First-principles data

CuAu-ordered AlGaAs2, biaxially strained by -1.5% in the (110) plane by GW (G0W0@LDA) => computed Eg^dir 1.355 eV
6H-SiC [No. 186], initial structure: P63mc by LDA => computed Eg^dir 3.080 eV [lab value: SiC (3C, F-43m): smallest direct gap = 6.0 eV (298 K)]
orthorhombic CdSnO3 by HSE06@PBE => computed Eg^dir 2.460 eV [lab value: optical gap = 3.0 eV (at an unstated temperature)]
zinc-blende GaAs [F-43m], on the lattice of AlAs by GW (G0W0@LDA) => computed Eg^dir 0.906 eV [lab value: unstrained GaAs (F-43m): band gap = 1.5 eV (0 K)]